Calculated properties

As measured, CdGeAs2 (I-42d) has a band gap of 0.57 eV. Calculations on chalcopyrite cadmium germanium arsenide with HSE yield a calculated VBM–CBM gap of 0.44 eV.
Calculations on Y2Te3 (Fddd) with HSE yield a calculated VBM–CBM gap of 1.17 eV.
With r²SCAN, we obtain for CuMnTiS4 (Imma) a largest atomic magnetic moment of 3.71 μ_B, a magnetization of 0.37 T, an abs((N_↑ − N_↓)/(N_↑ + N_↓)) at EF of 94 % and an energy advantage of parallel spin alignment over the best alternative arrangement of 22 meV per magnetic atom.
With r²SCAN, we obtain for Ba2ThO4 (Pbca, no. 61) a magnetic moment per atom of 0.00 μB per atom.
With r²SCAN, we obtain for HfMoN(001) surface (P4/nmm, no. 129) a H2O adsorption energy using the regularized-restored SCAN (r²SCAN) functional of -0.70 eV, a NH3 adsorption energy using the regularized-restored SCAN (r²SCAN) functional of -0.83 eV and an adsorption energy of H2O relative to that of NH3 at the r²SCAN level of 0.134 eV.
With BEEF-vdW, on RPBE's structures, we obtain for BaPtSb(10-11) surface (P-6m2, no. 187) a BEEF-vdW-computed energy of adsorption for CO of -1.34 eV.
Calculations on Cu2InAlSe3S (P1) with r2SCAN+rVV10 yield a density of 5.10 g cm⁻³, a decomposition energy (negative if stable) of 24 meV atom⁻¹ and a cohesive energy Ec of 3.89 eV/atom.
With r²SCAN, we obtain for Ba2Nb15O32 (R-3, no. 148) a volume of 12.8 Å3/atom.
With r2SCAN+rVV10, we obtain for skutterudite Sn3Ir2Te3 a formation enthalpy of -0.45 eV/atom.
Calculations on MgSi64 (P-43m, no. 215) (NSP calculation) with r²SCAN yield a formation enthalpy of 0.04 eV/atom.
With r2SCAN+rVV10, we obtain for SrCa4O5 (C2/m, no. 12) a volume of 14.3 Å3/atom.
Calculations on Cs3InAs2 (Ibam, no. 72) with r2SCAN+rVV10 yield a compression modulus of 17 GPa.
Measurements on SnC6P2H18Cl4 (P21/c) find a volume of 11.98 Å³/atom (188 K, diffraction). With r²SCAN, we obtain for SnC6P2H18Cl4 (P21/c) a volume of 12.5 Å3/atom.
Calculations on KCuZnTe2 (Pnma, no. 62) with HSE yield a calculated VBM–CBM gap of 1.46 eV.
Calculations on Ag2ZnGa(110) surface (Pmm2, no. 25) with r²SCAN yield an E_surf of 0.60 J/m^2.
Calculations on Ca3CdFe12Ti16O48 (R3, no. 146) with r2SCAN+U yield a density of 4.84 g cm⁻³ and a decomposition energy (negative if stable) of 36 meV atom⁻¹.
Calculations on V6IrSi (Pm-3) with r²SCAN yield a minimum anti-site pair energy of -0.50 eV.
With a learned potential (on structures that it relaxed and DFT didn't), we obtain for La2HgO4 (C2/m, no. 12) (ion: Cu, by: interstitial, charge: 0, directions: 1) an interstitial copper diffusion barrier (MLIP, neutral supercell, easiest path) of 1.63 eV.
Calculations on LiIrCu (C2/m) with r²SCAN yield a shear modulus of 62 GPa and a tensile modulus of 164 GPa.
Calculations on YGaN2 (Pna21, no. 33) with r²SCAN yield a magnetic moment per atom of 0.00 μB per atom.
With the study of a defect (r2SCAN+rVV10, against HSE06's band edges, with one trapped carrier's self-interaction removed), we obtain for the point defect Ag_Zn in HgZn3Se4 (Pmn21, no. 31) an E_f(defect) at EF = (EV + EC)/2 for the most favorable chemical potentials of 0.41 eV.
Calculations on NaMo3S3(11-20) surface (P63/m, no. 176) with r²SCAN yield an E_surf of 0.22 J/m^2.
Calculations on perovskite barium zirconium sulfide with r2SCAN+rVV10 yield a formation enthalpy of -2.16 eV/atom.
Calculations on the (21-31) surface of YNiZn (P-62m) (no spin) with r²SCAN yield an E_surf of 1.38 J/m^2.
With r²SCAN, we obtain for NiIr4 (I4/m) a shear modulus of 186 GPa and a tensile modulus of 472 GPa.
Calculations on TbPtIn5 (P4/mmm, no. 123) with r2SCAN+rVV10 (remark: 4f moments left out) yield a magnetic moment per atom of 0.00 μB per atom.
Calculations on the (103) surface of Nd3SbSe2 (Immm) with r²SCAN yield an E_surf of 0.53 J/m^2.
Experimentally, H5BNCl (Cmc21) has a volume of 10.29 Å³/atom (150 K, diffraction). Calculations on H5BNCl (Cmc21, no. 36) with r2SCAN+rVV10 yield a volume of 9.7 Å3/atom.
With r²SCAN, we obtain for Na4Ti5O12 (P-3, no. 147) a compression modulus of 147 GPa.
With r²SCAN, we obtain for triclinic magnesium pyroborate a compression modulus of 129 GPa.
With GGA-PBEsol, we obtain for Ni6Zn3In (P21/m, no. 11) a density of 9.25 g cm⁻³, a decomposition energy (negative if stable) of 26 meV atom⁻¹ and an electronic density of states at the Fermi level N(EF) of 0.52 per eV per atom.
With r²SCAN, we obtain for BeZnGe2As4 (I-4) a formation enthalpy of -0.23 eV/atom.